HSE06 predicts that a neutral aluminum monovacancy (9-fold site) in RhAl<sub>5</sub> [I4/mcm, no. 140] (48-atom cell, Al-rich) (remark: doubtful: it includes the strain energy of another functional's geometry) has a ΔE<sub>f</sub> of 1.54 eV.

r²SCAN gives the (100) surface of K2PtH4 [P42/mnm] (5.6 Å film) a calculated minimum direct band gap of 3.619 eV.

MS-PBEl gives the (110) surface of MnFeAs [F-43m, no. 216] (3.8 Å film) (remark: doubtful: it includes the strain energy of another functional's geometry) a surface formation energy of 1.59 J m⁻².

HISS predicts that the (100) surface of ordered In<sub>0.8</sub>Ga<sub>0.2</sub>As [I-4, no. 82] (19.0 Å film) has a CBM depth below vacuum of 3.65 eV.

HSE06 gives CaBe<sub>2</sub>P<sub>2</sub> [P-3m1, no. 164] a ΔH<sub>f</sub> of -0.81 eV atom⁻¹.

HSE06 gives the (110) surface of Pt<sub>5</sub>Ge [C2/m, no. 12] (4.5 Å film) a calculated band gap E<sub>g</sub> of 0.00 eV.

LDA gives MgZn<sub>3</sub>SeTe<sub>3</sub> [Cm, no. 8] a calculated largest E<sub>g</sub> near the Fermi energy of 0.900 eV and a calculated energy gap between occupied and unoccupied states of 0.900 eV.

PBEsol predicts that a zinc atom occupying a cobalt lattice site (site 4 of 4) in Co<sub>2</sub>AgCu<sub>2</sub> [P3m1, no. 156] (8.33% Zn) has a DOS near E<sub>F</sub> (about ±0.4 eV) of 0.676 states/eV per atom, a spin polarization near E<sub>F</sub> of -46.82 %, a net μ<sub>spin</sub> per cell of 17.33 μB and a max. atomic spin moment m<sub>s</sub> of 1.657 μB.

PBEsol predicts that Zr5Pb3Te [P63/mcm] has a DOS near E<sub>F</sub> (about ±0.4 eV) of 0.510 states/eV per atom.

r²SCAN gives the (001) surface of K2MoO2S2 [C2/c] (4.1 Å film) an E<sub>vac</sub> − E<sub>VBM</sub> of 5.94 eV.

r²SCAN gives a neutral N vacancy in a sheet of GaBNP (32-atom cell) (remark: doubtful) a CBM depth below vacuum of 3.74 eV.

MACE-MPA-0 (machine-learned potential) predicts that a neutral palladium monovacancy (site 1 of 3) in Ca<sub>2</sub>MgPd<sub>4</sub>Sb<sub>3</sub> [P-4m2, no. 115] (30-atom cell, from the pure elements) has a ΔE<sub>f</sub> of 1.11 eV.

WC gives Y<sub>2</sub>Pt<sub>4</sub>Ga<sub>3</sub>Si [C222, no. 21] a DOS near E<sub>F</sub> (about ±0.4 eV) of 0.447 states/eV per atom.

LDA predicts that MnAl<sub>2</sub>Ge [Cmcm, no. 63] has a DOS near E<sub>F</sub> (about ±0.2 eV) of 0.534 states/eV per atom, a max. atomic spin moment m<sub>s</sub> of 0.000 μB and a spin polarization near E<sub>F</sub> of -42.65 %.

HSE06 gives TiPt6Sn [P4/mmm] a DOS near E<sub>F</sub> (about ±0.4 eV) of 0.264 states/eV per atom.

HSE06 gives the (010) surface of CsRbHOCl [Cm, no. 8] (10.8 Å film) an E<sub>vac</sub> − E<sub>VBM</sub> of 4.96 eV.

PET-MAD-S 1.6 (machine-learned potential) gives a carbon atom occupying a phosphorus lattice site in PdWP<sub>2</sub> [P6<sub>3</sub>/mmc, no. 194] (1 in 16) a ΔE<sub>sub</sub> of 2.28 eV.

HSE03+SOC gives a chromium atom occupying a ruthenium lattice site in RuAl<sub>6</sub> [Cmcm, no. 63] (1 in 4) a DOS near E<sub>F</sub> (about ±0.4 eV) of 0.225 states/eV per atom.

LDA predicts that the (100) surface of Zr<sub>2</sub>PtSi<sub>2</sub> [P4/mbm, no. 127] (6.3 Å film) has an E<sub>vac</sub> − E<sub>VBM</sub> of 4.03 eV.

LDA predicts that the (100) surface of AgCd<sub>2</sub>GaSe<sub>4</sub> [I-42m, no. 121] (9.0 Å film) has a calculated minimum direct band gap of 0.983 eV. In experiments on bulk AgCd2GaSe4 (Pmn21), the band gap is 1.7 eV (293 K, optical absorption edge).

GFN1-xTB (tight binding) predicts that NbMo3Se8 [P-6m2] (remark: doubtful: it relaxed to a cell whose proportions differ from the given one's by over 8%) has a DOS near E<sub>F</sub> (about ±0.4 eV) of 0.298 states/eV per atom.

AM05 predicts that As substituting for S in Y2S2Se [Immm] (1 in 14) has a net μ<sub>spin</sub> per cell of 0.998 μB and a max. atomic spin moment m<sub>s</sub> of 0.288 μB.

r²SCAN gives a neutral chlorine monovacancy in Fr<sub>2</sub>MoCl<sub>6</sub> [Fm-3m, no. 225] (36-atom cell) a mean radial displacement of the defect's first coordination shell (positive outward) of 0.239 Å and a displacement d<sub>max</sub> of the most displaced host atom of 0.239 Å.

HISS predicts that a neutral silver monovacancy in Mg<sub>3</sub>Pd<sub>2</sub>Ag<sub>3</sub> [P-62m, no. 189] (24-atom cell) has a DOS near E<sub>F</sub> (about ±0.4 eV) of 0.263 states/eV per atom.

HISS predicts that the (001) surface of LaSeO3F [P21/m] (6.7 Å film) has a CBM depth below vacuum of 0.77 eV.

r²SCAN gives a neutral ruthenium interstitial in Zr<sub>2</sub>RuGe<sub>2</sub> [P4/mbm, no. 127] (30-atom cell, from the pure elements) a ΔE<sub>f</sub> of 1.47 eV.

r²SCAN+SOC gives HfTiZr<sub>4</sub>Ga<sub>4</sub> [P4/m, no. 83] (remark: doubtful) a magnetic moment per atom of 0.02 Bohr magnetons per atom.

r²SCAN predicts that a neutral interstitial argon atom in AuAlS<sub>2</sub> [R-3m, no. 166] (64-atom cell) has a calculated largest E<sub>g</sub> near the Fermi energy of 1.713 eV and a calculated energy gap between occupied and unoccupied states of 1.713 eV.

r²SCAN predicts that a zinc atom occupying a cadmium lattice site in BeCd<sub>3</sub>Te<sub>4</sub> [P-43m, no. 215] (1 in 12) has an a of 6.302 Å, an average distance from the dopant site to its 4 nearest neighbors of 2.672 Å and a change in average atomic volume of -1.294 %.

PBEsol+U predicts that the (10-10) surface of Rb2PuCl6 [P-3m1] (12.5 Å film) (remark: doubtful: it includes the strain energy of another functional's geometry) has a surface formation energy of 0.09 J m⁻².

HSE06 gives the (100) surface of LaO2 [P-1] (8.8 Å film) a DOS near E<sub>F</sub> (about ±0.2 eV) of 0.520 states/eV per atom.

HISS predicts that dimolybdenum carbide [Pnnm, no. 58] has a DOS near E<sub>F</sub> (about ±0.2 eV) of 0.442 states/eV per atom.